Simulation summary

Within DFT (r2SCAN), K2HgS in Fm-3m is found to have a V/N of 29 Å³ per atom.
Within DFT (r2SCAN), CaAlNb2O6 in Imm2 is found to have a V/N of 11 Å³ per atom.
Within r2SCAN+rVV10, InGaSe2 in R3m is found to have a V/N of 27 Å³ per atom.
Sc3RhO6 in R3 was studied in r2SCAN+rVV10, where its V/N equals 11 Å³ per atom.
PbLu2O4 in Cmcm was studied in DFT-PBE, where its V/N equals 15 Å³ per atom.
B2C in Cm was studied in hybrid DFT (HSE06), where its V/N equals 9 Å³ per atom.
Within r2SCAN+U, V2BO4 in Fd-3m is found to have a V/N of 8 Å³ per atom.
RhPdBi4 in I422 was studied in DFT (r2SCAN), where its V/N equals 24 Å³ per atom.
LiSrGaN2 in P2_1/c was studied in HSEsol, where its V/N equals 13 Å³ per atom. Experiment gives LiSrGaN2 (C2/m) a volume of 13.00 Å³/atom (diffraction).
Cs12Cr5O16F7 in C2 was studied in r2SCAN+U, where its V/N equals 22 Å³ per atom.
Pb4Y3F17 in R-3 was studied in r2SCAN+rVV10, where its V/N equals 14 Å³ per atom.
NaReO4 in Cmcm was studied in DFT (r2SCAN), where its V/N equals 16 Å³ per atom.
Within DFT (r2SCAN), ThMnB4 in Pbam is found to have a V/N of 11 Å³ per atom.
Within r2SCAN+rVV10, Na3LaBr6 in C2 is found to have a V/N of 31 Å³ per atom.
Within DFT (r2SCAN), Fe2VAl in Cmmm is found to have a V/N of 11 Å³ per atom.
Within DFT (r2SCAN), antiperovskite Sm3SnC is found to have a V/N of 25 Å³ per atom.
Within DFT-PBE, ScAg2In in Fm-3m is found to have a V/N of 20 Å³ per atom. Measurements on it find a volume of 18.97 Å³/atom (diffraction).
Within hybrid DFT (HSE06), KBa3MgSb3 in Pm is found to have a V/N of 41 Å³ per atom.
LiHoPtSn in F-43m was studied in DFT-PBE, where its V/N equals 19 Å³ per atom.
Within r2SCAN+rVV10, pharmacolite (CaHAsO4·2H2O) is found to have a V/N of 10 Å³ per atom. In the lab, CaHAsO4·2H2O (Cc) shows a volume of 10.11 Å³/atom (diffraction).
Ti2CoAs2 in Pn-3m was studied in DFT-PBE, where its V/N equals 17 Å³ per atom.
Zr5Ir3 in P6_3/mcm was studied in DFT (r2SCAN), where its V/N equals 19 Å³ per atom. As measured, Zr5Ir3 (P6122) has a volume of 20.09 Å³/atom (diffraction).
Cu2VO3(PO4) in Cm was studied in DFT-PBEsol, where its V/N equals 12 Å³ per atom.
ScCoSi2 in Cmcm was studied in DFT (r2SCAN), where its V/N equals 15 Å³ per atom.
Within DFT (r2SCAN), titanite-type CaAlTaO5 is found to have a V/N of 13 Å³ per atom. Measurements on CaAlTaO5 (P21/c) find a volume of 12.47 Å³/atom (170 K, diffraction).
Within r2SCANh, Li4Ba3Ti2N6 in Pnnm is found to have a V/N of 17 Å³ per atom.
Within r2SCAN+U, Al3CrO6 in R-3 is found to have a V/N of 9 Å³ per atom.
Pt2BeAl2 in P-3m1 was studied in DFT (r2SCAN), where its V/N equals 15 Å³ per atom.
Within DFT (r2SCAN), RbEuCu2Se4 in P4mm is found to have a V/N of 23 Å³ per atom.
TaNiTe in P2_1/m was studied in r2SCAN+rVV10, where its V/N equals 20 Å³ per atom.
Within r2SCAN+rVV10, Sr2MnOsO6 in I4/m is found to have a V/N of 12 Å³ per atom.
Within DFT (r2SCAN), MgCuAs in Pnma is found to have a V/N of 16 Å³ per atom. In the lab, MgCuAs (P4/nmm) shows a volume of 16.31 Å³/atom (diffraction).